{"formula": "SiGeO4", "sg": "No. 4", "case": "+3% (001) biaxial strain, out-of-plane dimension fixed", "xc": "PW91", "theoretical lowest direct bandgap [eV]": 4.131}
{"formula": "tetragonal BaTiO3", "case": "ε_[100] = -2%, uniaxial", "xc": "LDA", "E_strain [meV atom⁻¹]": 4.287, "σ (uniaxial, tension positive) [GPa]": -5.505}
{"formula": "In2GaAlO6", "sg": "P-6m2", "case": "-1% biaxial strain in the (0001) plane", "xc": "MACE-MPA-0 (machine-learned potential)", "frequency of the lowest Γ-point optical mode (negative values denote imaginary frequencies) [cm⁻¹]": 85.80}
{"formula": "VSe2", "case": "two-dimensional structure", "xc": "PBE", "work function Φ [eV]": 5.0}
{"formula": "CoAgAl", "sg": "No. 156", "case": "ε_biax = +1.6% in the (0001) plane", "xc": "r2SCAN", "average volume per atom [Å^3/atom]": 15}
{"formula": "Cr2NCl", "sg": "P3m1", "xc": "PET-OMat-S (machine-learned potential)", "remark": "without LO-TO splitting", "highest Γ-point phonon frequency [cm⁻¹]": 639}
{"formula": "Mg3Zn3Al4N8", "sg": "No. 5", "xc": "r2SCAN", "cell parameter a [Å]": 10.75, "unit-cell parameter b [Å]": 6.781, "c lattice constant [Å]": 5.508, "mass density [g/cm3]": 4.045, "average distance from each atom to its closest neighbor [Å]": 1.940, "lattice parameter β (conventional cell) [degrees]": 91.46}
{"formula": "Nb2CSi", "sg": "Pmmn", "case": "at 12 GPa", "xc": "PET-OMAD-S (machine-learned potential)", "average volume per atom [Å^3/atom]": 13}
{"formula": "Mn2PCl", "sg": "No. 99", "case": "fixed Mn2AsCl cell", "xc": "rev-vdW-DF2", "net magnetic moment μ [μB/atom]": 0.0}
{"formula": "ZrSn3S8", "sg": "No. 166", "case": "ε_[0001] = +0.8%, uniaxial", "xc": "PET-OMat-S (machine-learned potential)", "remark": "without LO-TO splitting", "highest Γ-point phonon frequency [cm⁻¹]": 311}
{"formula": "Ge3Si3N8", "sg": "No. 146", "case": "ε_biax = -1% in the (10-10) plane", "xc": "PET-OMat-S (machine-learned potential)", "E_strain [meV atom⁻¹]": 2.895, "⟨σ_∥⟩ (tension positive) [GPa]": -4.425}
{"formula": "WVS2Se2", "sg": "No. 156", "case": "ε_biax = -1.2% in the (0001) plane", "xc": "rev-vdW-DF2", "net magnetic moment μ [μB/atom]": 0.1}
{"formula": "InAlAsSb", "sg": "No. 25", "case": "ε_[001] = +2.4%, uniaxial", "xc": "HSE06", "theoretical lowest direct bandgap [eV]": 0.645}
{"formula": "rock-salt CsF", "sg": "No. 225", "xc": "LDA", "remark": "without LO-TO splitting", "highest Γ-point phonon frequency [cm⁻¹]": 136, "observed": "CsF (Fm-3m): highest zone-centre phonon 127 cm⁻¹ (film, far-infrared transmission)"}
{"formula": "rhombohedral LaAlO3", "xc": "PBEsol", "theoretical band gap [eV]": 3.9, "observed": "band gap 5.6 eV (perovskite)"}
{"formula": "Ti2CrB2", "sg": "No. 127", "xc": "PET-OMat-S (machine-learned potential)", "frequency of the lowest Γ-point optical mode (negative values denote imaginary frequencies) [cm⁻¹]": 179.9}